DFT results

Within ωB97M-V//ωB97X-D3(BJ), dissociative attachment of an electron to an isolated Hf(NH$_2$) molecule yielding NH$_2$⁻ and atomic Hf (remark: not checked against measurements; an atom's spin-orbit lowering may be too small) is found to have a reaction threshold energy from thermochemistry at 0 K of 3.73 eV. Within DFT-r2SCAN, an In atom (bonded to 6 O; 2.73 Å from the defect) at interstitial H (charge -1; as a hydroxyl; nearest metals Zn at 2.4 Å, In at 2.6 Å, In at 2.7 Å, In at 2.7 Å and In at 2.8 Å) in amorphous phase of In-Ga-Zn-O with 5:1:3 cation stoichiometry (remark: such values missed their lab check, which had only other elements; a learned potential made the glass; it may ionize in a larger cell; metals trap two of the electrons, and in HSE06 such forms are almost never as stable as charge +1; the sign means little, as η is near 1) is found to have a ¹¹⁵In NQCC (C_Q) of -176 MHz and a η (EFG) of 0.91. a regular Si-O bond near the interface of SiO2 on the polar faces of GaN (1.3 Å into the amorphous SiO2 from interface 1, the Ga face, (0001), of GaN against SiO2, total charge 0, reaction: Si-O + H2O → Si-OH + H-O) was studied in DFT-r2SCAN (remark: one path at one site in one model; an end point may not be fully relaxed; more than one step, with one saddle converged; the products have a lower arrangement; only H's modes are counted, with one too many at the saddle; not checked against measurements), where its zero-point energy contribution to the forward reaction barrier for hydrogen (¹H) equals 0.009 eV, its ΔZPE of the forward barrier for D equals 0.006 eV, its ΔE$_{ZPE}$,rev (H) equals 0.032 eV, its zero-point shift of the backward barrier, ²H equals 0.023 eV, its ΔZPE of reaction for H equals -0.023 eV and its ZPE correction to ΔE$_{rxn}$ with D in place of H equals -0.017 eV. Within HSE06 on r²SCAN+rVV10 geometries, a free-standing (011) film of 3 cation layers cut from non-polar orthorhombic (Pbcn) Hf0.5Zr0.5O2 (indexed on a 4.9 × 5.7 × 5.2 Å cell, Hf and Zr in alternate planes, bare) (remark: not checked against measurements; it may have no barrier to the lower form; only metastable; the k-mesh can miss a band edge) is found to have a depth of the bulk conduction band minimum below the higher of the two surface vacuum levels of 1.56 eV and a depth of the bulk conduction band minimum below vacuum on the lower-vacuum-level side of 1.11 eV. Within LAK on r²SCAN geometries, an O atom (bonded to 2 In and 1 Ga; 2.90 Å from the defect) at an O vacancy holding one H (charge +1; as H on metal; the missing O was bonded to 2 In and 1 Zn; nearest metals Zn at 2.1 Å, In at 2.1 Å, In at 2.1 Å, Ga at 3.0 Å and Zn at 3.5 Å) in a-InGaZnO$_4$ cooled at a rate of 3 × 10¹² K/s (remark: such values missed their lab check; a learned potential made the glass) is found to have an electric quadrupole coupling constant C_Q of the O-17 nucleus of 4.64 MHz. black phosphorus (Cmce) was studied in rev-vdW-DF2, where its atomic volume equals 19.3 Å³/atom. In the lab, it shows a volume of 19.03 Å³/atom (293 K, diffraction). An isolated 2.9 nm thick (110) slab of molybdenum (Im$\bar{3}$m) (13 layers of atoms, upper face decorated with ordered nitrogen adatoms at an areal density of 7.1 nm⁻²) was studied in DFT-r2SCAN (remark: this method missed its lab check on elements' work functions), where its electron work function W, mean of the top and bottom sides equals 5.07 eV. Within optB88-vdW//rev-vdW-DF2, CCHCHCHCHC adsorbed on Si-terminated TiSi(210) (axes b < c < a) (remark: the same calculation in rev-vdW-DF2 missed its lab check) is found to have a formation energy w.r.t. CH$_4$(g) + H$_2$(g) of 6.61 eV. an isolated slab with 6 metal-atom layers built from bulk ferroelectric Pca21 HfO$_2$ in the (100) orientation (polarization axis c, -3% applied biaxial strain, adsorbate-free) was studied in r²SCAN+rVV10 (remark: not checked against measurements), where its average Bader charge per cation in cation layer 1 from each surface, both sides averaged equals 2.57 e, its average Bader charge per cation in cation layer 2 from each surface, both sides averaged equals 2.64 e and its average Bader charge per cation in cation layer 3 from each surface, both sides averaged equals 2.64 e. The reaction butanal → C4H7O* + H* (by C-H scission) on bare TiSi$_2$ (C54) (001) (10 Pa gas pressure, 1.57 nm² cell) was studied in transition-state theory on optB88-vdW//r²SCAN+rVV10 (remark: r2SCAN+rVV10 missed its lab check on sticking probabilities; assumes that the H is carried off; other bonds change too; the adsorbed molecule has a nearly broken bond; the slab has a lower form), where its log10 of the site-normalized net reaction rate in s⁻¹ at 150 °C, with competing channels neglected equals 4.3, its log10 of the site-normalized net reaction rate in s⁻¹ at 250 °C, with competing channels neglected equals 4.4, its log10 of the site-normalized net reaction rate in s⁻¹ at 350 °C, with competing channels neglected equals 4.4 and its log10 of the site-normalized net reaction rate in s⁻¹ at 450 °C, with competing channels neglected equals 4.4. Within ωB97M-V/SMD//B3LYP-D4, OH⁻-mediated cleavage of the Si–O bond of Si(OH)$_2$-O in cyclic Si(OH)$_2$O(SiH$_2$O)$_2$, a molecular model of strained SiO$_2$, in water (3 extra explicit H2O, [etchant] = 1 M, associative pathway) (remark: this method missed its lab check) is found to have an electronic energy change on forming the reactant complex from the isolated reactants of -93.0 kJ mol⁻¹, an E$_{elec}$ rel. to isolated reactants (TS1, Si-O formation, 2 × H transfer) of -33.6 kJ mol⁻¹, an electronic energy ΔE of the addition intermediate referenced to the free reactants of -82.3 kJ mol⁻¹, a ΔE(TS2, Si–O cleavage) relative to separated reactants of -65.7 kJ mol⁻¹ and an electronic energy of the product complex relative to the isolated reactants of -101.6 kJ mol⁻¹. A Ga atom (neighbours O at 1.87, 1.88 and 1.92 Å; H at 1.54 Å; nearest metal In at 2.93 Å; 1.54 Å from the defect) at an O vacancy holding two H (charge 0; as two H on metals; the missing O was bonded to 1 In and 2 Ga; nearest metals Ga at 1.9 Å, In at 2.4 Å, In at 3.1 Å, Ga at 3.3 Å and Ga at 3.4 Å) in amorphous In-Ga-O with In:Ga = 1:2 was studied in LAK ΔSCF on r²SCAN geometries (remark: not checked against measurements; a learned potential made the glass; includes a lasting rearrangement of the glass), where its Ga 2p chemical shift in binding energy, referenced to the average of all Ga sites in the defect-free film equals -0.34 eV. Within detailed balance with unit sticking on optB88-vdW//rev-vdW-DF2, adsorbed SiHCl$_3$ on Si-terminated NbSi$_2$(10$\bar{1}$2) (remark: the same calculation in rev-vdW-DF2 missed its lab check on binding energies; some starts fell apart, so it may be short-lived) is found to have a lg(k$_{des}$/s⁻¹) at T = 200 °C of 11.2, a lg(k$_{des}$/s⁻¹) at T = 300 °C of 11.9 and a lg(k$_{des}$/s⁻¹) at T = 400 °C of 12.4. Within B2GP-PLYP-D3(BJ)//ωB97X-D3(BJ), the gas-phase dissociative ionization e⁻ + GaMe2(SH) → GaMe2⁺ + SH + 2 e⁻ (remark: not checked against measurements) is found to have a reaction threshold energy from thermochemistry at 0 K of 9.69 eV. Within DFT (LDA), rutile TiO2 with 1 Sn for Ti in 8 formula units ((110) film clamped to the lattice of IrO2, space group P1, the ideal rutile cell's axes a ≤ b, single domain at 0 K and fixed strain) (remark: the same calculation in r2SCAN+rVV10 missed its lab check; the cell is polar, so this may be a frozen ferroelectric's response; undoped rutile TiO2 comes out much too soft) is found to have a minimum principal static relative permittivity of 121, an intermediate principal static dielectric constant of 167 and a largest eigenvalue of the static dielectric tensor of 415. Hf$_{0.5}$Zr$_{0.5}$O$_2$:(In,Ta) in the polar Pca2₁ phase, on 3.12% and 3.12% of cation sites respectively (at zero stress, single quasirandom Hf$_{15}$Zr$_{15}$InTaO$_{64}$ supercell without domain walls, tensor axes: 1 long axis, 3 along P (P = 0 in fluorite)) was studied in DFT-r2SCAN (remark: not checked against measurements), where its stiffness tensor element c$_{11}$ equals 355 GPa, its stiffness tensor element c$_{22}$ equals 398 GPa, its stiffness tensor element c$_{33}$ equals 390 GPa, its stiffness tensor element c$_{23}$ equals 129 GPa, its stiffness tensor element c$_{13}$ equals 102 GPa and its stiffness tensor element c$_{12}$ equals 137 GPa. gaseous ZnMe(NHtBu) (name: (tert-butylamido)(methyl)zinc) was studied in binary-encounter-Bethe (BEB) theory on Hartree-Fock orbitals with an ωB97M-V threshold (remark: not checked against measurements), where its Maxwell-averaged electron ionisation rate coefficient ⟨σv⟩ at T$_e$ = 2 eV equals 5.8e-16 m³/s, its Maxwell-averaged electron ionisation rate coefficient ⟨σv⟩ at T$_e$ = 3 eV equals 3.9e-15 m³/s, its Maxwell-averaged electron ionisation rate coefficient ⟨σv⟩ at T$_e$ = 5 eV equals 2.4e-14 m³/s and its Maxwell-averaged electron ionisation rate coefficient ⟨σv⟩ at T$_e$ = 10 eV equals 1.3e-13 m³/s. Ir substituting for Mo ($\mathrm{Ir_{Mo}}$) in α-molybdenum disilicide was studied in DFT-PBEsol (remark: not checked against measurements), where its lowest eigenvalue of the elastic dipole tensor (positive for lattice expansion) equals -4.5 eV, its middle principal value of the elastic dipole tensor P$_{ij}$ (positive = expands the crystal) equals 1.0 eV and its largest principal value of the elastic dipole tensor (positive for lattice expansion) equals 1.0 eV. Within r²SCAN+rVV10, a short-circuited Rh(111)/HfO$_2$(001)/Rh(111) capacitor with a polar Pca2_1 film (8 cation planes thick, fcc Rh strained to fit the film, abrupt single-domain model, polarization counted from cubic fluorite, planes counted from the interface that the polarization points away from) (remark: not checked against measurements; the electrode is strained by up to 5.8%) is found to have a local density of states at the Fermi energy in cation plane 1 of 0.050 per eV per cation, a local density of states at the Fermi energy in cation plane 2 of 0.0027 per eV per cation, a local density of states at the Fermi energy in cation plane 3 of 0.00019 per eV per cation, a local density of states at the Fermi energy in cation plane 4 of 1.6e-05 per eV per cation, a local density of states at the Fermi energy in cation plane 5 of 3.7e-05 per eV per cation and a local density of states at the Fermi energy in cation plane 6 of 0.00046 per eV per cation. Within DFT (LDA), polar orthorhombic (Pca21) HfO2 with Ti on 12.5% of the cation sites ((111) film at -2% biaxial strain, one quasi-random Hf28Ti4O64 cell, single domain, axis 1 the long one and 3 along the polarization as counted from fluorite) (remark: not checked against measurements) is found to have a stiffness tensor element c$_{11}$ of 469 GPa, a stiffness tensor element c$_{22}$ of 429 GPa, a stiffness tensor element c$_{33}$ of 398 GPa, a stiffness tensor element c$_{23}$ of 148 GPa, a stiffness tensor element c$_{13}$ of 151 GPa and a stiffness tensor element c$_{12}$ of 198 GPa. Within CCSD(T)//ωB97X-D3(BJ), the gas-phase dissociative electron attachment e⁻ + HfCl2(NMe2) → HfCl2 + NMe2⁻ (remark: not checked against measurements; spin-contaminated) is found to have a reaction threshold energy from thermochemistry at 0 K of 3.59 eV. interstitial H in amorphous In-Ga-Zn oxide (In:Ga:Zn = 10:1:1) (mean over sites) was studied in DFT-HSE06 (remark: a learned potential made the glass; not checked against measurements; some of its traps are shallow in r2SCAN, and may ionise in a larger cell), where its reaction energy ΔE for converting the hydride to OH beside two trapped electrons in the -1 charge state equals -0.37 eV. Within PBE0-D3(BJ)//ωB97X-D3(BJ), gaseous S2F10 (name: disulfur decafluoride) (remark: this method's mean absolute error is over its lab check's limit) is found to have an adiabatic electron affinity EA_ad of 3.31 eV. gaseous H3PO4⁻ (doublet, anion of: phosphoric acid) was studied in ωB97X-D3(BJ) (remark: the ion is at best metastable), where its Hirshfeld (stockholder) charge of each OH group equals -0.28 e, its charge on the P atom from Hirshfeld population analysis (HPA) equals 0.28 e, its Hirshfeld partial charge on the oxygen bearing no hydrogen equals -0.45 e, its ρ$_{spin}$ per OH group (Hirshfeld) equals 0.25, its spin population (Hirshfeld) of the phosphorus atom equals 0.25 and its Hirshfeld N$_α$ − N$_β$ for the O atom bearing no H equals 0.01. Within r²SCAN+rVV10, one H2O molecule in amorphous SiOCN network in which 11% of the atoms are hydrogen (simulation cell Si$_{40}$O$_{40}$N$_{18}$C$_{10}$H$_{14}$) (at the limiting constriction of one cell, ringed by 8 Si, 1 C, 2 N and 5 O atoms, centre 2.09 Å from the nearest atom of the unperturbed matrix, nearest contact H–O at 1.72 Å, in the transition state) (remark: the glass is a bond-switching model; for the intact gas, which may also react with the glass) is found to have a net Bader charge on the molecule of -0.03 e, a maximum bond length in the molecule of 0.970 angstrom, a displacement of the most displaced atom of the amorphous host of 0.12 angstrom and a strain energy E$_{strain}$ of the host glass of 0.08 eV. a single Mo adatom on the W(110) surface alloy with 25 at.% Mg in the outermost layer was studied in RPBE (remark: the same calculation in r2SCAN+rVV10 missed its lab check on metal adatoms; the added element's arrangement is assumed), where its adsorption energy referenced to the isolated gas-phase atom (negative if bound) equals -5.232 eV. K$_2$Hg$_7$ (P$\bar{3}$m1) (r2SCAN-optimized geometry) was studied in PBEsol + Boltzmann transport with a constant mean free path (remark: the same calculation in r2SCAN missed its lab check), where its low-field Hall coefficient R$_0$ for H ∥ a at T = 295 K equals -1.83 ×10⁻¹⁰ m³/C, its low-field ordinary Hall coefficient R$_H$ at 295 K for B ∥ c equals 3.16 ×10⁻¹⁰ m³/C and its low-field ordinary Hall constant at 295 K, averaged over field directions (positive if hole-like) equals -0.164 ×10⁻¹⁰ m³/C. Within ωB97M-V//r²SCAN+rVV10, the reaction SiCl4 → SiCl3* + Cl* on dried non-crystalline SiO$_2$ featuring exposed, strained Si sites and free OH groups at an areal density of 1.4 nm⁻² (lateral cell area: 1.45 nm²) (remark: not checked against measurements; one patch of a glass that a learned potential made; the slab has a lower form) is found to have a ΔE$_r$ for forming the adsorbed products from the non-interacting reactants of -3.32 eV. Ta(NMe2)5 adsorbed on bare Co(0001) (molecular adsorption, coverage 0.68 nm⁻²) was studied in r²SCAN+rVV10, where its shortest bond from adsorbate H to surface Co equals 2.05 angstrom, its largest-magnitude change in C-H bond length on adsorption (signed) equals 0.033 angstrom, its largest-magnitude change in Ta-N bond length on adsorption (signed) equals 0.020 angstrom and its largest-magnitude change in C-N bond length on adsorption (signed) equals -0.018 angstrom. The reaction SiH2Cl2(g) → SiH2Cl* + Cl* (dissociative adsorption) at two neighbouring top atoms (bare Si and bare Si) on H-terminated Si(111) except at the reaction site (1.15 nm² slab cell) was studied in transition-state theory on HSE06-D3(BJ)//r²SCAN+rVV10 (remark: r2SCAN+rVV10 missed its lab check on barriers), where its log10 r (r in s⁻¹ per free site), from the gas phase at 1 Torr and 400 °C equals 3.9, its log10 r (r in s⁻¹ per free site), from the gas phase at 1 Torr and 600 °C equals 3.4, its log10 r (r in s⁻¹ per free site), from the gas phase at 1 Torr and 800 °C equals 3.1, its log10 r (r in s⁻¹ per free site), from the gas phase at 1 Torr and 1000 °C equals 3.0, its log10 of the surface reaction rate constant in s⁻¹, starting from the adsorbed state, at 400 °C equals 11.1 and its log10 of the surface reaction rate constant in s⁻¹, starting from the adsorbed state, at 600 °C equals 11.3. the gas-phase reaction TiF4 → TiF3 + F was studied in PBE0-D3(BJ), where its reaction enthalpy at 298 K equals 543.2 kJ mol⁻¹ and its ΔrS at 298 K, 1 bar equals 153 J/(mol K). V_O in amorphous In-Ga-O (In:Ga = 1:5 at. ratio) (mean over 16 sites with 3 Ga around the O site, Fermi level at the conduction band minimum, against ½O2) was studied in DFT-HSE06 (remark: a learned potential made the glass; not checked against measurements), where its defect formation energy E^f[X^q] for q = 0 equals 3.87 eV.